Calculated properties

Compound; Symmetry; Case; Functional; Remark; Result; measured
Ga9Ag2Sr3; Immm, orthorhombic; (123)-oriented surface; r2SCAN; -; vacuum work function 3.58 eV; -
InLaO; P4/nmm, tetragonal; -; HSE06; -; heat of formation -2.18 eV/atom; -
Hf6GaN3; P2_1/m, monoclinic; (30-1)-oriented surface; LDA; -; vacuum work function 4.21 eV; -
trirutile Ta2CoO6; -; -; HSE06; -; theoretical band-gap energy 3.97 eV; band gap = 3.22 eV (trirutile, powder, UV-Vis diffuse reflectance)
ordered CuIn0.5Al0.5Se2; I-4, tetragonal; -; derived from HSE06, and from the study of doping limits (r2SCAN, against HSE06's band edges); -; separation of the n-type and p-type Fermi-level pinning energies 1.22 eV; -
GdH2; Fm-3m, cubic; He interstitial (He_i); r2SCAN; in a cell of 18 atoms; "interstitial helium binding energy -1.30 eV; excess volume of the cell with one added He atom over the pristine cell 4.6 Å^3"; -
HfSc; P-6m2, hexagonal; (20-21)-oriented surface; r2SCAN; -; γ_surf 1.64 J/m2; -
Zr7Sc; Immm, orthorhombic; -; r2SCAN; -; incompressibility 85 GPa; -
BaB4S7; Pmn2_1, orthorhombic; -; r2SCAN; -; net magnetization 0.00 Bohr magnetons per atom; -
WZnSrBaO6; F-43m, cubic; (111)-oriented surface; r2SCAN+rVV10; "from the mean of two faces 0.4 eV apart; about 1.5 eV more on a face of like energy; the crystal distorts in a learned potential"; "semilocal EA 1.57 eV; semilocal ionization energy 4.90 eV"; -
MoLa2O6; I-42m, tetragonal; -; HSE06; -; theoretical band-gap energy 5.01 eV; band gap = 3.65 eV (powder, absorption edge from reflection spectrum)
Ti16Fe12CuCa3O48; P1, triclinic; -; r2SCAN+U; -; "ρ_calc 4.75 g/cm³; energy above the lowest-energy combination of other phases 55 meV per atom"; -